Simulation summary

[rev-vdW-DF2] N3Br (Cmc21, no. 36), P = 4 GPa: volume = 14.7 Å³/atom
[PBEsol] Ge2STe (Pmc21, no. 26): volume = 23.2 Å³/atom
[r²SCAN] Na2BaSrB2O6 (Cm, no. 8), (100) plane strained biaxially by -2%: volume = 12.5 Å³/atom
[r²SCAN] WCu2Zn (P4/mmm, no. 123): volume = 13.0 Å³/atom
[PET-OMat-S (machine-learned potential)] HfNbMo2N4 (P3m1, no. 156): volume = 10.7 Å³/atom
[HSEsol] CdMnSn (P4/nmm, no. 129) (remark: not the ground state): volume = 21.4 Å³/atom
[rigid-ion Morse (force field)] K2NiF4-type Ba2SnO4, +1% uniaxial deformation along [110]: volume = 16.5 Å³/atom [experiment: unstrained Ba2SnO4 (I4/mmm): volume = 16.17 Å³/atom (diffraction)]
[PET-MAD-S 1.6 (machine-learned potential)] Mo2VSi2 (P4/mbm, no. 127), (001) plane strained biaxially by -2.4%: volume = 13.5 Å³/atom
[r²SCAN] PbS2 (Fm-3m, no. 225): volume = 25.4 Å³/atom
[PET-OMat-S (machine-learned potential)] Ag3ZrSe4 (Amm2): volume = 28.0 Å³/atom
[r²SCAN] Ag4CdHgSn2S4Se4 (P1), at 3 GPa: volume = 24.6 Å³/atom
[r²SCAN] B2Al5P7 (R3m, no. 160), P = 8 GPa: volume = 16.8 Å³/atom
[PBEsol] L10 AuCu (P4/mmm): volume = 14.2 Å³/atom [experiment: volume = 14.39 Å³/atom (diffraction)]
[MACE-MPA-0 (machine-learned potential)] hexagonal LiO (P63/mmc, no. 194), +1.5% uniaxial deformation along [1-100]: volume = 8.8 Å³/atom [experiment: unstrained LiO (P63/mmc): volume = 8.47 Å³/atom (diffraction)]
[PET-OMat-S (machine-learned potential)] Ba2Mn2O5 (P4/mmm, no. 123) (remark: not the ground state): volume = 14.9 Å³/atom
[PBEsol] CsRbH2Cl4 (I422, no. 97): volume = 27.2 Å³/atom